{"compound": "BaBe2PAs", "space_group": "I4mm", "method": "GGA-PBEsol", "B_0 [GPa]": 67}
{"compound": "orthorhombic Al3PAs2", "space_group": "Pmm2", "method": "N12", "heat of formation [eV per atom]": -0.38}
{"compound": "rhombohedral Ga5PAsSb3", "space_group": "R3m", "system": "+1.5% uniaxial strain along [11-20], other dimensions held", "method": "r2SCAN meta-GGA", "minimum optical phonon frequency ω_min at the Γ point (imaginary modes negative) [cm-1]": 37.53}
{"compound": "trigonal Hg2Cd2SSe3", "space_group": "P3m1", "method": "MACE-MPA-0 (machine-learned potential)", "B_0 [GPa]": 41}
{"compound": "tetragonal LiPt5", "space_group": "P4/mmm", "method": "MS1", "V/N [A^3/atom]": 14.3}
{"compound": "trigonal ZrHf2SSe5", "space_group": "P3m1", "method": "rVV10", "minimum optical phonon frequency ω_min at the Γ point (imaginary modes negative) [cm-1]": 18.92}
{"compound": "NiRhPt4Al6", "space_group": "I4/mmm", "method": "HISS", "V/N [A^3/atom]": 13.8}
{"compound": "orthorhombic GaCuMo2", "space_group": "Pmmm", "system": "on the lattice of V2CuGa", "method": "HSE06 hybrid DFT", "calculated band gap E_g [eV]": 0.00}
{"compound": "tetragonal In7PSb6", "space_group": "I-4m2", "method": "GGA-PBEsol", "calculated band gap E_g [eV]": 0.00}
{"compound": "rhombohedral NbTe2", "space_group": "R3m", "experiment": "NbTe2 (monoclinic distorted 1T, C2/m): highest zone-centre phonon 254.1 cm⁻¹ (Raman spectroscopy)", "method": "rVV10", "remark": "without LO-TO splitting", "ω_max(Γ) [cm-1]": 224}
{"compound": "orthorhombic Sn4Fe2RuIrSr2", "space_group": "C222", "system": "on the lattice of Sr2IrRuFe2Ge4", "method": "r2SCAN meta-GGA", "calculated band gap E_g [eV]": 0.00}
{"compound": "cubic FeMn2Si", "space_group": "F-43m", "method": "r2SCAN meta-GGA", "remark": "not the ground state", "magnetic moment [μB/atom]": 1.99}
{"compound": "orthorhombic Ga2B4N3P3", "space_group": "C222", "method": "GGA-PBEsol", "V/N [A^3/atom]": 10.4}
{"compound": "rhombohedral PdRaBr6", "space_group": "R-3m", "method": "B3LYP+SOC", "calculated lowest direct bandgap [eV]": 1.350}
{"compound": "tetragonal Rh2BaAsP", "space_group": "I4mm", "method": "DFT-LDA", "V/N [A^3/atom]": 19.6}
{"compound": "tetragonal In4Sc3Hf", "space_group": "I4/mmm", "method": "GGA-PBEsol", "heat of formation [eV per atom]": -0.41}
{"compound": "tetragonal Al4Cu3Ti", "space_group": "P4/mmm", "system": "on the lattice of TiCu3Zn4", "method": "rVV10", "density of states within about 0.2 eV of the Fermi energy [states/eV per atom]": 0.568}
{"compound": "tetragonal HgTe", "space_group": "P4_2/mnm", "experiment": "HgTe (zinc blende, F-43m): highest zone-centre phonon 116 cm⁻¹ (film, 1.5 K, resonant Raman scattering)", "method": "GGA-PBEsol", "remark": "without LO-TO splitting", "ω_max(Γ) [cm-1]": 139}
{"compound": "orthorhombic Cu5Au3", "space_group": "Cmmm", "system": "+2.4% biaxial strain in the (001) plane, other dimensions held", "method": "r2SCAN meta-GGA", "average nearest-neighbor distance ⟨d_NN⟩ [Å]": 2.681, "shortest Cu–X distance (X in the first shell) [Å]": 2.662, "longest Cu bond length in the first coordination shell [Å]": 2.843}
{"compound": "tetragonal Cu2SrTe2", "space_group": "I4/mmm", "system": "+1.2% uniaxial strain along [100]", "method": "GGA-PBEsol", "remark": "without LO-TO splitting", "ω_max(Γ) [cm-1]": 143}
{"compound": "Sc4Pt4Bi3Sb", "space_group": "P-43m", "method": "HSE06 hybrid DFT", "remark": "doubtful: it includes the strain energy of another functional's geometry", "formation energy referenced to the F-43m phases of ScPtSb and ScPtBi [meV per atom]": 2.321}
{"compound": "orthorhombic CuPdW", "space_group": "Cmcm", "method": "PET-OMat-S (machine-learned potential)", "V/N [A^3/atom]": 14.3}
{"compound": "tetragonal GaAuTiSc", "space_group": "P4mm", "system": "on the lattice of ScTiIrGa", "method": "r2SCAN meta-GGA", "density of states within about 0.2 eV of the Fermi energy [states/eV per atom]": 0.826, "mean Fermi velocity ⟨v_F⟩ [10⁵ m/s]": 3.074, "intraband plasma frequency ω_p (isotropic average) [eV]": 3.940, "intraband plasma energy for polarisation parallel to the basal plane [eV]": 4.262, "bare c-axis plasma frequency ω_p,c [eV]": 3.199, "direction-averaged ρλ [10⁻¹⁶ Ω m²]": 12.00}
{"compound": "Cd2HgZnTe4", "space_group": "P3m1", "method": "Stillinger-Weber (force field)", "V/N [A^3/atom]": 32.4}